Simulation summary

| Formula | Space group | Theory | Result | experimental value |
|---|---|---|---|---|
| CuMgSi2P4 | I-4, No. 82 | r2SCAN | D(E_F) 0.60 per eV per atom | - |
| ZrLi2K2S4 | C2/m, No. 12 | r2SCAN | energy above hull (E_hull) 0.0 meV per atom; cohesion energy 4.15 eV/atom; volumetric mass density 2.66 g/cm³ | - |
| Pa2NiO6 | Pnnm, No. 58 | r²SCAN+U | Curie–Weiss temperature -4.6 K | - |
| CuPdMgY | F-43m, No. 216 | r2SCAN | avg. Bader vol. (Y) 15.0 Å3; avg. Bader vol. (Mg) 6.6 Å3; avg. Bader vol. (Pd) 29.5 Å3; avg. Bader vol. (Cu) 23.4 Å3 | - |
| Mo2TaB4 | Immm, No. 71 | r2SCAN | mean net atomic charge of Ta from Bader analysis 1.60 e; mean net atomic charge of Mo from Bader analysis 0.73 e; mean net atomic charge of B from Bader analysis -0.76 e | - |
| Zr4NiSi4 | C2/m | r2SCAN | ΔE_f -0.96 eV/atom | - |
| sinnerite (Cu6As4S9) | - | r2SCAN | ΔE_f -0.27 eV/atom | formation enthalpy -0.2371 eV/atom (298 K, EMF with Cu+ solid electrolyte) |
| Ga8RuU2 | P4/mmm, No. 123 | r2SCAN | D(E_F) 0.35 per eV per atom | - |